Rb$_{2}$NiBr$_{4}$Cl$_{2}$ (space group I4/mmm), (1 0 1) surface plane, 17.3 Å thin film; r2SCAN+rVV10; ionization potential 6.0 eV
NaO$_{3}$Cl (space group P2$_{1}$3), (1 1 0) surface plane, 9.3 Å thin film; r2SCAN+D3(BJ); ionization potential 6.8 eV
Mo$_{2}$S$_{3}$Te (space group P2/m), freestanding sheet, 3-layer; r2SCAN+D3(BJ) (remark: doubtful); ionization potential 5.5 eV
monoclinic NaNiO$_{2}$, (1 0 0) surface plane, 5.0 Å thin film; r²SCAN; ionization potential 6.4 eV
MgZnSe2 (space group Pmn21), (100) surface, 10.2 Å film; GGA-PBEsol; ionization potential 5.9 eV
GeS (space group R3m), (11-20) surface, 11.3 Å film; HSE06@PBE; ionization potential 5.1 eV [lab value: GeS (orthorhombic (GeS-type, Pnma)): ionisation energy = 5.7 eV (photoemission)]
BiInS$_{3}$ (space group Pnma), (0 0 1) surface plane, 13.0 Å thin film; r²SCAN; ionization potential 6.2 eV
Ge$_{3}$N$_{4}$, (0001) thin film, thickness ≈ 8 Å, P substituted for the outermost N; HSE; ionization potential 6.5 eV
RbSbO$_{2}$ (space group C2/c), (0 0 1) surface plane, 9.3 Å thin film; HSE12s+SOC; ionization potential 5.0 eV
NaReO4 (space group I41/a), (001) surface, 5.8 Å film; GGA-PBEsol; ionization potential 8.0 eV
BeZn$_{3}$SeTe$_{3}$ (space group Cm), (0 1 0) surface plane, 4.1 Å thin film; PBEsol+D3(BJ); ionization potential 5.8 eV
MgInBr$_{3}$ (space group Pnma), (0 1 0) surface plane, 7.8 Å thin film; AM05; ionization potential 6.0 eV
KTlCu$_{2}$Cl$_{4}$ (space group I222), (1 0 0) surface plane, 11.0 Å thin film; HSE; ionization potential 6.9 eV
Li$_{3}$Tl$_{2}$Br$_{5}$ (space group C2/m), (0 1 0) surface plane, 4.2 Å thin film; DFT-LDA; ionization potential 6.5 eV
HfZr$_{2}$S$_{6}$ (space group R$\bar{3}$), freestanding sheet, 2-layer; rVV10; ionization potential 6.6 eV
Al$_{6}$Te$_{5}$Se, freestanding sheet; WC (remark: doubtful); ionization potential 5.1 eV
AlBN$_{2}$ (space group P$\bar{4}$m2), (1 0 0) surface plane, 9.8 Å thin film; HSE; ionization potential 6.3 eV
AgPb2ClBr4 (space group C2/m), (100) surface, 17.8 Å film; HSE; ionization potential 7.1 eV
CsKNa$_{2}$Te$_{2}$ (space group P$\bar{3}$m1), (10$\bar{1}$0) surface plane, 9.3 Å thin film; HSE12; ionization potential 4.4 eV
Bi$_{2}$Sb$_{4}$Se$_{4}$Te$_{5}$ (space group Cm), freestanding sheet, 1 monolayer; r²SCAN (remark: doubtful); ionization potential 5.1 eV
Zr$_{3}$TiSe$_{8}$ (space group R$\bar{3}$m), freestanding sheet, 1 monolayer; r²SCAN; ionization potential 5.8 eV
SbSe$_{2}$ (space group C2/m), freestanding sheet, 1 monolayer; r2SCAN+D4; ionization potential 5.2 eV
Mg$_{2}$Cd$_{3}$Se$_{2}$Te$_{3}$ (space group Imm2), (0 1 0) surface plane, 8.9 Å thin film; mBEEF; ionization potential 6.0 eV
BiMnSe$_{3}$ (space group P2$_{1}$/m), (0 1 0) surface plane, 3.6 Å thin film; r²SCAN; ionization potential 5.1 eV